compound	space group	system	functional	remark	result	measured
V$_{6}$GaPb	Pm$\bar{3}$	-	PET-OMat-S (machine-learned potential)	-	softest optical mode frequency at q = 0 (negative if unstable) 78.78 cm^-1	-
KSnSb	P63mc	-	DFT (r2SCAN)	-	E$_{f}$ -0.4 eV per atom	-
WVSn$_{2}$S$_{8}$	C2/m	uniaxial strain ∥ [010]: -0.75%	DFT (PBEsol)	-	longest Sn bond length in the first coordination shell 2.630 Å; avg. transverse strain ε$_{T}$ 0.182 %	-
3C-silicon carbide	-	-	DFT (PBE)	-	calculated bandgap 1.4 eV	band gap = 2.2 eV (3C, bulk)
Pt$_{4}$Pd$_{3}$NiSi$_{8}$	Pm	(001) plane strained biaxially by +3%, remaining dimensions unchanged	DFT (PBEsol)	doubtful	strain energy per atom 30.66 meV per atom	-
GeSb$_{2}$STe$_{3}$	-	two-dimensional crystal	DFT (LDA)	-	E$_{f}$ -0.1 eV per atom	-
ordered W$_{0.75}$Mo$_{0.25}$Se$_{2}$	Pm	-	vdW-DF-cx	-	V/N 21 Å^3/atom	-
antifluorite potassium telluride	-	-	MS2	-	V/N 45 Å^3/atom	volume = 45.15 Å³/atom (diffraction)
titanium dioxide (TiO$_{2}$)	P3$_{1}$21	uniaxial strain ∥ [0001]: +0.5%	rSCAN	-	effective mass of electrons 1.22 mₑ	unstrained TiO2 (anatase, I41/amd): electron mass = 1 m_e (single crystal)
CdSnBr$_{6}$	-	two-dimensional crystal, cell parameters taken from ZnSnBr$_{6}$	PBE+D3(BJ)	doubtful	directional harmonic mean hole mass ⟨1/m$_{h}$*⟩⁻¹ 1.486 mₑ	-
rhombohedral Al4C3	R-3m	+3% biaxial strain in the (0001) plane	PET-OMat-S+D3(BJ) (machine-learned potential)	-	strain energy per atom 25.81 meV per atom; mean in-plane stress (negative in compression) 11.35 GPa	-
KLaHfPbO$_{6}$	F$\bar{4}$3m	-	HSE06@PBE	doubtful	calculated minimum vertical band gap 5.180 eV	-
Hf2ZrCAs	R3m	-	DFT (r2SCAN)	-	density ρ 10.01 g/cm³; mean nearest-neighbour distance 2.459 Å; a-axis lattice constant 3.420 Å; c lattice constant 26.30 Å; average As-site bond length (6 nearest neighbors) 2.695 Å	-
ordered BaZr$_{0.5}$Ti$_{0.5}$O$_{3}$	I4/mmm	cell parameters taken from Sr$_{2}$ZrTiO$_{6}$	DFT (PBEsol)	-	calculated bandgap 2.4 eV	unstrained BaZr0.5Ti0.5O3 (alloy, Pm-3m): band gap = 3.3 eV (diffuse reflectance)
TiTaS2Te2	-	sheet, +2% biaxial strain in its plane	DFT (LDA)	-	work function 5.0 eV	-
ordered NaBiS$_{1.5}$Te$_{0.5}$	Cm	-	DFT (PBE)	-	V/N 27 Å^3/atom	-
K4BiPCl12	R-3m	-	MACE-MPA-0 (machine-learned potential)	-	V/N 31 Å^3/atom	-
LiGa$_{3}$	Pm$\bar{3}$m	-	DFT (LDA)	-	electronic DOS in a window of about ±0.2 eV centered on the Fermi energy 0.324 states/eV per atom	-
In$_{2}$SbBi	P4mm	+2.25% (001) biaxial strain	PBE+D3(BJ)	-	V/N 29 Å^3/atom	-
B2 cobalt aluminide	Pm$\bar{3}$m	uniaxial strain ∥ [111]: +1.5%	DFT (PBEsol)	-	V/N 11 Å^3/atom	-
PtNi3SiGe3	Pm	-1.6% uniaxial strain along [001]	SevenNet-0 (machine-learned potential)	-	strain energy per atom 0.737 meV per atom; axial stress under uniaxial loading (tensile positive) -1.049 GPa	-
Cu2NCl	P42	-	SevenNet-l3i5 (machine-learned potential)	-	E$_{f}$ 0.3 eV per atom	-
Pb$_{3}$Ti$_{2}$SnO$_{9}$	Cm	uniaxial strain ∥ [001]: -1%	BLYP	-	V/N 16 Å^3/atom	-
Ti2CSn MAX phase	P63/mmc	-	DFT (r2SCAN)	-	electronic DOS in a window of about ±0.2 eV centered on the Fermi energy 0.435 states/eV per atom	-
Rb2TiF6	P-3m1	-	PET-MAD-S 1.6 (machine-learned potential)	-	bulk modulus 31 GPa	-
TaSTe	-	two-dimensional crystal, +1% equibiaxial in-plane strain	DFT (PBEsol)	doubtful	work function 4.2 eV	-
Ga$_{3}$PAs$_{2}$	P3m1	-	DFT (LDA)	-	directional harmonic mean hole mass ⟨1/m$_{h}$*⟩⁻¹ 0.098 mₑ	-
ordered GaP$_{0.5}$Sb$_{0.5}$	R3m	-	DFT (PBEsol)	-	density ρ 5.014 g/cm³; mean nearest-neighbour distance 2.431 Å; a-axis lattice constant 4.084 Å; c lattice constant 20.10 Å; average Ga-site bond length (4 nearest neighbors) 2.508 Å	-
MnCoPtNi	Pmm2	-	DFT (LDA)	-	electronic DOS in a window of about ±0.2 eV centered on the Fermi energy 1.402 states/eV per atom; mean Fermi velocity ⟨v$_{F}$⟩ 1.980 10⁵ m/s; spin polarization near E$_{F}$ -2.17 %; highest spin moment of any atom 3.051 μB	-
GeSiN$_{2}$O	Cc	(001) plane strained biaxially by +1.5%, remaining dimensions unchanged	optB88-vdW	-	calculated bandgap 3.6 eV	-
HfVO$_{4}$	P2$_{1}$	NM calculation	DFT (PBE)	-	calculated bandgap 0.0 eV	-
LiCuAg$_{6}$O$_{4}$	C2	+1% (010) biaxial strain	DFT (PBE)	-	V/N 15 Å^3/atom	-